## ferroelectric orthorhombic zirconia, -1% biaxial strain in the (010) plane
rigid-ion Morse (force field) results
volume: 11.3 Å³ per atom
lab value: unstrained ZrO2 (Pca21): volume 11.28 Å³/atom (diffraction)

## Zr2WHfC4 (space group Pmmm, orthorhombic)
optPBE-vdW results
volume: 12.3 Å³ per atom

## ordered Ba0.5Ca0.5MgAu2Sn (space group C222, orthorhombic)
PET-MAD-S 1.6 (machine-learned potential) results
shear modulus (Hill average): 19.67 GPa
Young's modulus (Hill average): 53.62 GPa
highest zone-centre vibration of the computed cell: 236.7 cm⁻¹
energy of mixing from BaMgAu2Sn and CaMgAu2Sn in the I-4m2 structure: 13.94 meV/atom
Poisson's ratio (Hill average): 0.363
longitudinal speed of sound in a polycrystal: 3.265 km/s

## Al2Ga3TlAs6 (space group P3m1, trigonal)
DFT (r2SCAN) results
density: 5.295 g/cm³
mean distance to the nearest neighbour: 2.476 Å
lattice constant a: 4.057 Å
lattice constant c: 20.17 Å
mean distance from the As site to its 4 nearest neighbours: 2.499 Å

## Au3Rb2KCs3I3 (space group Cm, monoclinic)
DFT (r2SCAN) results
remark: doubtful
hole mass (harmonic mean over directions): 6.764 m_e

## Co3Si (space group Pm-3m, cubic)
DFT (r2SCAN) results
density: 7.820 g/cm³
mean distance to the nearest neighbour: 2.487 Å
lattice constant a: 3.517 Å
mean distance from the Co site to its 12 nearest neighbours: 2.487 Å

## BaMoO4 (barium molybdate) (space group Cmcm, orthorhombic)
DFT (PBEsol) results
mean electron effective mass: 1.39 electron masses

## GaPdTiLi (space group F-43m, cubic)
SOGGA results
lowest optical phonon at the zone centre (negative if imaginary): 190.3 cm⁻¹
mean electronic relative permittivity: 22.71
long-wavelength refractive index (mean over directions): 4.765
birefringence (extraordinary less ordinary index): 0.000

## PdLi2Sb (space group F-43m, cubic)
DFT (PBEsol) results
volume: 15.6 Å³ per atom

## PdIrV (space group P63/mmc, hexagonal)
mBEEF results
formation energy: -0.25 eV per atom

## ordered Mg0.5Zn0.5Se (space group I-42d, tetragonal)
DFT (PBEsol) results
bulk modulus: 55 GPa

## cubic SrF2 (space group Fm-3m), +1.5% shear strain between [001] and [110]
hybrid DFT (HSE06) results
calculated smallest direct gap: 9.093 eV